First-principles data

[HSE06] Ta3Li2 (I4/mmm), on the lattice of Ta3Cu2: computed band gap Eg = 0.00 eV
[HSE06] Ca2Sb (P4/nmm), using the Y2Sb cell parameters: computed band gap Eg = 0.00 eV
[HSE06] ordered In0.4Ga0.6Sb (R3m): computed band gap Eg = 0.18 eV; vs expt.: In0.4Ga0.6Sb (alloy, F-43m): band gap 0.4 eV (polycrystal, 300 K, electrical and optical)
[r2SCAN+rVV10] MgAl2ZrO6 (P-3m1): computed band gap Eg = 2.11 eV
[GGA-PBEsol] ordered Zr0.5Ti0.5Zn2 (F-43m), +1.5% biaxial strain parallel to (001): computed band gap Eg = 0.00 eV
[LDA] MgIn2O4 (Cmcm): computed band gap Eg = 1.33 eV
[HSE06] Ba4SnSiS8 (Pm): computed band gap Eg = 3.53 eV
[HISS] MoCrB2 (Amm2): computed band gap Eg = 0.00 eV
[HISS] SnGeO4 (P21/c): computed band gap Eg = 4.31 eV
[HSE06] Ge3SeTe2 (P3m1): computed band gap Eg = 0.75 eV
[r2SCAN+D3(BJ)] Hf2SnSTe4Se (P1) (remark: doubtful: it relaxed to a cell whose proportions differ from the given one's by over 8%): computed band gap Eg = 0.00 eV
[HSE06] Zr3Ge3N8 (R-3m): computed band gap Eg = 2.29 eV
[GGA-PBEsol] Zn2Ge3O8 (C2/m): computed band gap Eg = 2.12 eV
[GAM] LiYI4 (C2/m): computed band gap Eg = 2.23 eV
[TASK] RbMgSbCl6 (P312): computed band gap Eg = 4.50 eV
[HSE06+D3] BiSeBr (P21/m), +1.12% shear deformation between [010] and [100]: computed band gap Eg = 1.93 eV; vs expt.: unstrained BiSeBr (Pnma): optical gap 1.54 eV (light polarised E perpendicular to c)
[BEEF-vdW] Au3Ag2In (P-6m2): computed band gap Eg = 0.00 eV
[M06-SX] PbS (P21/m), at a pressure of 1.5 GPa: computed band gap Eg = 1.23 eV; vs expt.: PbS (phase not stated) at ambient pressure: band gap 0.41 eV (bulk value)
[r²SCAN] ZrCuSi2 (P4/nmm), using the ZrCuGe2 cell parameters: computed band gap Eg = 0.00 eV
[HSE06] In2GaAlN4 (R3m): computed band gap Eg = 1.60 eV
[HSE06] Mg2BeS3 (Cc): computed band gap Eg = 4.38 eV
[HSE06] CsInS2 (R-3m): computed band gap Eg = 2.84 eV
[HSE06] Cd2Zn2Se3Te (C2): computed band gap Eg = 1.71 eV
[rVV10] TaSe2 (R-3m), uniaxially strained by -1.5% along [11-20]: computed band gap Eg = 0.00 eV; vs expt.: unstrained TaSe2 (phase not stated): band gap 0 eV (a metal, no gap)
[HSE06] ordered Sn0.2Ge0.6Si0.2 (Imm2): computed band gap Eg = 0.40 eV
[HISS] Mg2Y (P6/mmm): computed band gap Eg = 0.00 eV
[TASK] In3Al2GaP6 (C2/m): computed band gap Eg = 0.00 eV
[RS-DDH] ScInAlN3 (P3m1): computed band gap Eg = 2.70 eV
[r2SCAN+SOC] BaPdAlIn (R3m): computed band gap Eg = 0.00 eV
[r2SCAN+rVV10] K2NiF2Br2 (C2/m): computed band gap Eg = 2.28 eV
[GGA-PBEsol] GaAl2As2Sb (I-4m2), at a pressure of 3 GPa: computed band gap Eg = 0.98 eV
[rev-vdW-DF2] Hf2Ge (I4/mcm), uniaxially strained by +3% along [100]: computed band gap Eg = 0.00 eV; vs expt.: unstrained Hf2Ge (I4/mcm): band gap 0 eV (metallic, no gap)